1. CoPtPdMn in Pmmm, -1.6% uniaxial strain along [010]: DFT (PBE) lattice constant a 3.768 angstrom, lattice constant b 3.781 angstrom, lattice parameter c 3.890 angstrom, density ρ 12.45 g/cm³, average distance from each atom to its closest neighbor 2.669 angstrom, min. Co–1NN distance 2.669 angstrom
2. Fe<sub>3</sub>Co<sub>2</sub>Pd in P4/mmm: r2SCAN meta-GGA net spin moment 2.2 μB/atom
3. ordered Hf<sub>0.25</sub>Ti<sub>0.75</sub>Si<sub>0.5</sub>Ge<sub>0.5</sub> in Pm: DFT (PBEsol) V/N 16 Å³ per atom
4. B<sub>2</sub>NP in R3m: optB88-vdW elastic stiffness coefficient c<sub>13</sub> 65.93 GPa, elastic stiffness coefficient c<sub>33</sub> 591.4 GPa, elastic stiffness coefficient c<sub>44</sub> 182.6 GPa
5. Ca<sub>2</sub>PtZn in Amm2, +0.8% uniaxial strain along [010]: PET-MAD-S 1.6 (machine-learned potential) V/N 24 Å³ per atom
6. Ga3AlN4 in Cm, +2% biaxial strain in the (001) plane: DFT (PBE) maximum distance from N to its first-shell neighbors 2.015 angstrom, ε<sub>zz</sub> (z normal to the (001) plane) -1.612 %
7. ordered AlP<sub>0.75</sub>As<sub>0.25</sub> in Cm, -2.4% uniaxial strain along [010]: revPBE electron band mass 0.33 m₀
8. cristobalite-type GeO<sub>2</sub> in P4<sub>1</sub>2<sub>1</sub>2: SevenNet-l3i5+D3(BJ) (machine-learned potential) V/N 15 Å³ per atom [measured: GeO2 (P42/mnm): volume 9.22 Å³/atom (diffraction)]
9. ZrSiO4 in P-4m2: r2SCAN meta-GGA E<sub>f</sub> -2.8 eV atom⁻¹ [measured: ZrSiO4 (zircon, I41/amd): formation enthalpy -2034.2 kJ/mol, or -3.5138 eV/atom (298 K)]
10. Ca<sub>3</sub>SiGe<sub>5</sub> in R3, -2.4% biaxial strain in the (0001) plane: PET-MAD-S 1.6 (machine-learned potential) energy relative to the unstrained structure 11.10 meV/atom, mean in-plane normal stress in the tension-positive convention -3.297 GPa
11. ordered W<sub>0.75</sub>Mo<sub>0.25</sub>Ge<sub>0.25</sub>Si<sub>1.75</sub> in Amm2: DFT (PBEsol) theoretical band gap 0.0 eV
12. rutile MnO<sub>2</sub>: DFT (PBEsol) (remark: not the ground state; doubtful) DOS within ~0.2 eV of E<sub>F</sub> 0.210 states/eV per atom, degree of spin polarisation around E<sub>F</sub> 34.56 %
13. Pb<sub>2</sub>BiVO<sub>6</sub> in Amm2: DFT (PBEsol) reciprocal of the direction-averaged inverse hole effective mass 0.868 m₀
14. MnZrO<sub>3</sub> in R-3: mBJ theoretical band gap 3.2 eV
15. GeSn3S5Se3 in Pm, -0.8% biaxial strain in the (001) plane: PET-MAD-S 1.6+D3(BJ) (machine-learned potential) V/N 23 Å³ per atom
16. ordered Na<sub>0.5</sub>Li<sub>0.5</sub>NbO<sub>3</sub> in R3, -0.5% biaxial strain in the (10-10) plane: DFT (PBE) V/N 12 Å³ per atom
17. CsCl-type CsAu, -2.4% uniaxial strain along [001]: r2SCAN+D3(BJ) theoretical band gap 1.2 eV [measured: unstrained CsAu (Pm-3m): optical gap 2.6 eV (optical absorption)]
18. Li<sub>3</sub>Sb in P4/mmm: PET-OMat-S (machine-learned potential) bulk elastic modulus 33 GPa
19. kyanite (Al<sub>2</sub>SiO<sub>5</sub>) in P-1: DFT (PBE) electron band mass 0.40 m₀
20. YAl<sub>3</sub>O<sub>6</sub> in R3, +2.4% uniaxial strain along [0001], other dimensions held: DFT (PBE) theoretical direct gap E<sub>g</sub>,dir 5.197 eV
21. layered hexagonal AlN, +2.4% uniaxial strain along [0001], other dimensions held: B3LYP theoretical band gap 4.9 eV [measured: unstrained AlN (wurtzite, P63mc): band gap 6.2 eV (298 K)]
22. ordered Sn<sub>0.5</sub>Ge<sub>0.5</sub>Te in P4mm: rev-vdW-DF2 DOS within ~0.2 eV of E<sub>F</sub> 0.440 states/eV per atom, average electron speed at the Fermi level 5.144 10⁵ m/s
23. Mg2Sb in Fm-3m: SevenNet-0 (machine-learned potential) longitudinal sound velocity v<sub>l</sub> (polycrystalline) 3.793 km/s, polycrystalline shear wave velocity 1.733 km/s, Debye temperature Θ<sub>D</sub> from the average sound velocity 193.4 K
24. Na<sub>3</sub>As in Fm-3m, -1.5% uniaxial strain along [110], other dimensions held: GW (G0W0@PBE) theoretical direct gap E<sub>g</sub>,dir 0.760 eV
25. CaPbTi<sub>2</sub>O<sub>6</sub> in P4/mmm: DFT (PBEsol) lattice constant a 5.494 angstrom, lattice parameter c 3.882 angstrom, density ρ 6.222 g/cm³, average distance from each atom to its closest neighbor 2.100 angstrom
26. ScGaAl<sub>2</sub>O<sub>6</sub> in R3, +4.5% biaxial strain in the (0001) plane: GW (G0W0@PBE) theoretical direct gap E<sub>g</sub>,dir 5.049 eV
27. LiMg2Ga in Fm-3m: PBE+D3 V/N 18 Å³ per atom [measured: volume 17.72 Å³/atom (diffraction)]
28. AgYO2 in P63/mmc, -1.5% biaxial strain in the (11-20) plane: HSE06@PBE theoretical direct gap E<sub>g</sub>,dir 4.313 eV
29. BaSnS<sub>2</sub> in P2<sub>1</sub>/c: SevenNet-0 (machine-learned potential) E<sub>f</sub> -1.3 eV atom⁻¹
30. MoReSe<sub>4</sub>, sheet, on the lattice of MoReS4: revPBE theoretical band gap 0.0 eV
31. RbAu in Pm-3m, -1.5% biaxial strain in the (001) plane: DFT (PBEsol) energy relative to the unstrained structure 1.092 meV/atom, mean in-plane normal stress in the tension-positive convention -0.346 GPa
32. AlGa in P4/mmm, at 8 GPa: DFT (PBE) V/N 16 Å³ per atom